Calculated properties

Crystal; Symmetry; System; experimental value; Theory; Remark; Calculated E_gap [eV]
C18H10Cl2O2S2; P-1; 0.5 GPa; C18H10Cl2O2S2 (P-1) at ambient pressure: optical gap 2.08 eV (295 K, optical spectroscopy); HSE06+D3; -; 2.03
LaNiAl; C2/m; -; LaNiAl (phase not stated): band gap 0 eV (a metal, no gap); HSEsol; -; 0.00
Sb3Cl14Br; I4/m; on the lattice of P3Cl14Br; -; HSE06; -; 1.50
MoAl5; R32; -; -; HSEsol; -; 0.00
Ga3BN3P; Cm; at 6 GPa; -; HSE06; doubtful; 0.54
C3H5N9; P-1; 4.5 GPa; -; PBE0; -; 5.04
Zr2MnCu; Immm; -; -; SG4; -; 0.00
Ta5MoSi2; P-4m2; -; -; PBEsol; -; 0.00
C20H13Br2N; P-1; -; -; CAM-B3LYP; -; 6.47
Li2AuBi; Cmcm; -; -; r2SCAN; -; 0.00
CoPtAs; F-43m; on the lattice of CoNiAs; -; HSE06; -; 0.00
Cu2HgGeSe3Te; Amm2; -; -; HSE06; -; 0.17